We ran MEAM (force field) on the Pt-Ni compound Pt$_{7}$Ni$_{5}$ [Pmm2] and found that its average volume per atom is 13.4 Å3/atom. We ran PET-OMAD-S (machine-learned potential) on the Sc-Pt-In compound ScPt$_{5}$In$_{2}$ [I4/mmm] ((001) plane strained biaxially by +0.75%) and found that its average volume per atom is 16.5 Å3/atom. We ran HSE06 on RbZnAuTe$_{2}$ (rubidium zinc gold telluride) [Cmme] ((010) plane strained biaxially by -1.2%) and found that its average volume per atom is 33.9 Å3/atom. When LiCdInTe$_{2}$Se [P1] (P1 chemical order, 56% hetero-pairs) is calculated with PBEsol, the average volume per atom is 30.6 Å3/atom. When W2Mo2Se3Te5 [Cm] (at 8 GPa) is calculated with r2SCAN+rVV10, the average volume per atom is 21.0 Å3/atom. We ran PBEsol on the Ti-Co-Ni compound Ti$_{5}$Co$_{6}$Ni [Immm] and found that its average volume per atom is 12.1 Å3/atom. We ran rVV10 on C$_{12}$Cl$_{8}$N$_{4}$S$_{2}$ [C2/m] (under 3 GPa) and found that its average volume per atom is 14.6 Å3/atom. When Cs$_{2}$MnF$_{6}$ (cesium manganese fluoride) [P$\bar{3}$m1] ((0001) plane strained biaxially by +2%) is calculated with PBEsol, the average volume per atom is 18.0 Å3/atom. We ran r2SCAN+D3(BJ) on HRhS$_{2}$ [Pmn2$_{1}$] ((010) plane strained biaxially by +0.8%) and found that its average volume per atom is 15.7 Å3/atom. We ran HSE06 on DyZnSi (dysprosium zinc silicide) [P$\bar{6}$m2] and found that its average volume per atom is 19.8 Å3/atom. When K$_{3}$AlF$_{6}$ (potassium aluminum fluoride) [Fm$\bar{3}$m] is calculated with HSE06, the average volume per atom is 16.0 Å3/atom. We ran PET-MAD-S 1.6 (machine-learned potential) on Al$_{5}$NPAs$_{3}$ [R3m] (under 3 GPa) and found that its average volume per atom is 19.1 Å3/atom. When the Fe-Co-Ni compound Fe$_{3}$Co$_{3}$Ni$_{2}$ [Immm] is calculated with PBEsol, the average volume per atom is 10.8 Å3/atom. When Ta$_{2}$WSnS$_{8}$ (tantalum tungsten tin sulfide) [Cm] (under 4 GPa) is calculated with rev-vdW-DF2, the average volume per atom is 18.5 Å3/atom. We ran HSE06 on Ge$_{3}$Si$_{4}$C$_{3}$ [Cm] ((100) plane strained biaxially by +1%) and found that its average volume per atom is 14.4 Å3/atom. We ran r²SCAN on In$_{4}$N$_{2}$PAs [Pmm2] and found that its average volume per atom is 20.8 Å3/atom. When Y2In4O9 [Cm] (+2% biaxial strain in the (001) plane) is calculated with PET-MAD-S 1.6 (machine-learned potential), the average volume per atom is 13.1 Å3/atom. We ran rVV10 on V2TiReS8 [Amm2] and found that its average volume per atom is 18.2 Å3/atom. When BaPd$_{2}$Sb$_{2}$ (barium palladium antimonide) [C2/m] (under 3 GPa) is calculated with PBEsol, the average volume per atom is 23.1 Å3/atom. We ran PBEsol on RaCrS$_{2}$ (radium chromium sulfide) [P4/nmm] ((001) plane strained biaxially by +4.5%) and found that its average volume per atom is 25.9 Å3/atom. When CdPbCl6 [R-3] is calculated with HSE06, the average volume per atom is 26.7 Å3/atom. We ran BEEF-vdW on Zr$_{3}$NiGe$_{2}$Si$_{2}$ [Pmm2] (under 15 GPa) and found that its average volume per atom is 15.7 Å3/atom. We ran MACE-MPA-0 (machine-learned potential) on B$_{2}$PAs [R3m] and found that its average volume per atom is 12.7 Å3/atom. When Ti$_{3}$O (titanium oxide) [R32] (under 8 GPa) is calculated with r²SCAN, the average volume per atom is 13.0 Å3/atom. Experiment gives Ti3O (P-31c) at ambient pressure a volume of 13.72 Å³/atom (diffraction). When LuTaO$_{4}$ (lutetium tantalum oxide) [I4$_{1}$/a] is calculated with HSE06, the average volume per atom is 12.0 Å3/atom. In the lab, LuTaO4 (P2/c) shows a volume of 11.92 Å³/atom (diffraction). We ran r2SCAN+rVV10 on the Cu-Pd compound Cu$_{5}$Pd [P4/mmm] and found that its average volume per atom is 11.9 Å3/atom. We ran rev-vdW-DF2 on AlGa5N5As [P3m1] (at 6 GPa) and found that its average volume per atom is 12.6 Å3/atom. When the Cd-Zn compound CdZn [Pm$\bar{3}$m] is calculated with PBEsol+D3(BJ), the average volume per atom is 16.8 Å3/atom. We ran HSE06+D3(BJ) on C₁₀H₁₂Cl₂AgN₄O₂ [No. 2] and found that its average volume per atom is 10.6 Å3/atom. We ran HSE06 on Cd$_{2}$Hg$_{2}$ZnSe$_{5}$ (cadmium mercury zinc selenide) [I$\bar{4}$m2] (under uniaxial strain of -1% in the [001] direction) and found that its average volume per atom is 27.9 Å3/atom. We ran r²SCAN on Li$_{4}$CuBr$_{5}$ (lithium copper bromide) [R3m] (under uniaxial strain of +2% in the [11$\bar{2}$0] direction) and found that its average volume per atom is 24.4 Å3/atom. When NiAuPd3Al [P-6m2] is calculated with PET-OMat-S (machine-learned potential), the average volume per atom is 15.0 Å3/atom.